DFT results

hybrid DFT (HSE06) gives Si₅C (space group P3m1, trigonal) (pressurized to 2 GPa) a mean density of states in a window of roughly ±0.2 eV centred on EF of 0.021 states/eV per atom. DFT (PBEsol) predicts that BaPb3O4 (space group I4mm) (remark: without LO-TO splitting) has a maximum zone-center phonon frequency (no LO-TO splitting) of 449 1/cm. PET-MAD-S 1.6 (machine-learned potential) predicts that PoAlGaO₄ (space group I4̄m2, tetragonal) has a lowest ω_opt(Γ) (< 0 if imaginary) of -77.77 1/cm. DFT (r2SCAN) predicts that AlNi₂Pt (space group I4̄m2, tetragonal) has an average volume per atom of 12.4 A^3/atom. DFT (PBEsol) predicts that Rb2Li2SeTe (space group P4mm) has a formation energy per atom of -1.12 eV atom⁻¹. HSE06+D3(BJ) predicts that TiSTe (space group P-6m2) (at 3 GPa) has a calculated band gap of 0.00 eV. PET-OMat-S (machine-learned potential) gives Ca2La4CoNi3 (space group Cm) (-2% biaxial strain in the (001) plane) an average volume per atom of 26.1 A^3/atom. r2SCAN+D3(BJ) predicts that 4H-stannic sulfide (space group P6₃mc, hexagonal) (pressurized to 4 GPa) (remark: without LO-TO splitting) has a maximum zone-center phonon frequency (no LO-TO splitting) of 378 1/cm. As measured, SnS2 (P-3m1) at ambient pressure has a highest zone-centre phonon of 339 cm⁻¹ (single crystal, room-temperature far-infrared reflectivity). WC predicts that Ga₂ZnMgSr (space group I4̄m2, tetragonal) has a mean density of states in a window of roughly ±0.2 eV centred on EF of 0.391 states/eV per atom. DFT (r2SCAN) predicts that InSr₂NaI₂Br₄ (space group P1, triclinic) has an average volume per atom of 39.5 A^3/atom. B3LYP predicts that ZrPt2O6 (space group P-31m) has a calculated band gap of 3.41 eV. HISS predicts that Ni₂B (dinickel boride) (space group P6̄2m, hexagonal) has a mean density of states in a window of roughly ±0.2 eV centred on EF of 0.356 states/eV per atom. PET-OMat-S (machine-learned potential) predicts that CuNiCaSi₂ (space group I4̄m2, tetragonal) has an average volume per atom of 15.8 A^3/atom. DFT (PBEsol) predicts that BaAg2As4 (space group Fddd) (on the lattice of BaAg2P4) has a mean density of states in a window of roughly ±0.4 eV centred on EF of 0.148 states/eV per atom. hybrid DFT (HSE06) gives Bi₂RbNaTe₄ (space group C2, monoclinic) a calculated band gap of 1.43 eV. DFT-LDA gives CoCd2O3 (space group Cc) (remark: not the ground state; doubtful: it includes the strain energy of another functional's geometry) a formation energy per atom of -0.95 eV atom⁻¹. PBEsol+D3(BJ) gives Li₂KRbSe₂ (space group P4mm, tetragonal) (-3% isotropic strain within the (110) plane) an average volume per atom of 22.4 A^3/atom. hybrid DFT (HSE06) predicts that Sc₃Sb₂ (space group R3̄m, rhombohedral) has a lowest ω_opt(Γ) (< 0 if imaginary) of 33.90 1/cm. DFT (PBEsol) predicts that Sc3InBN5 (space group Imm2) (remark: doubtful) has an electron effective mass of 1.60 m_e. DFT (r2SCAN) gives NbRuRhPt (space group Pmmm) a resistivity ρ at 300 K of 9.8 uOhm cm. DFT (r2SCAN) predicts that Ti2SiN (space group R-3m) (remark: without LO-TO splitting) has a maximum zone-center phonon frequency (no LO-TO splitting) of 609 1/cm. DD-RSH-CAM gives Ag₃LiNa₂C₆ (space group R32, rhombohedral) (+1.5% strain applied along the [112̄0] axis) a calculated direct gap Eg,dir of 4.764 eV. DFT-LDA predicts that Al₂PSb (space group I4̄2d, tetragonal) has a calculated band gap of 1.09 eV. r2SCAN+D3(BJ) predicts that Nb₂Zr₂CN (space group P2/m, monoclinic) has a Debye temperature from elastic constants of 487.7 K. DFT (PBEsol) predicts that Al₂ScB₆ (space group P6/mmm, hexagonal) has an incompressibility of 198 GPa. PET-OMAD-S (machine-learned potential) gives YScInN3 (space group P3m1) (-1% biaxial strain in the (0001) plane) a strain energy of 3.125 meV atom⁻¹ and an average in-plane stress (σxx + σyy)/2 (tensile > 0) of -4.030 GPa. SevenNet-0 (machine-learned potential) gives Sn₄SSe₂Te (space group Cmmm, orthorhombic) a lowest ω_opt(Γ) (< 0 if imaginary) of -65.60 1/cm. DFT (r2SCAN) predicts that NiFeNbSi₂ (space group I4̄m2, tetragonal) (cell parameters taken from ZrFeNiSi₂) has an average nearest-neighbor distance ⟨dNN⟩ of 2.376 Å and an average nearest-neighbor distance at the 16-coordinate Nb site of 2.970 Å. r2SCAN+D3(BJ) gives Sn₂GeS₂Se₄ (space group P3m1, trigonal) (remark: doubtful: the gap is so narrow that the bands may be inverted) an electron effective mass of 0.43 m_e. DFT-LDA predicts that Li₃NaS₂ (space group P4̄m2, tetragonal) has a calculated direct gap Eg,dir of 3.276 eV. SCAN predicts that SnPb₂MgS₄ (space group P2/m, monoclinic) has an average volume per atom of 23.6 A^3/atom. DFT (r2SCAN) predicts that SnGe₃ (space group R3m, rhombohedral) (+0.5% isotropic strain within the (0001) plane) has an a-axis lattice constant of 4.201 Å, a c-axis lattice parameter of 20.46 Å, a volumetric mass density of 5.360 g cm⁻³, an average nearest-neighbor distance ⟨dNN⟩ of 2.515 Å, a shortest center-to-vertex distance in the Ge coordination polyhedron of 2.457 Å and a maximum first-shell bond length around germanium of 2.656 Å.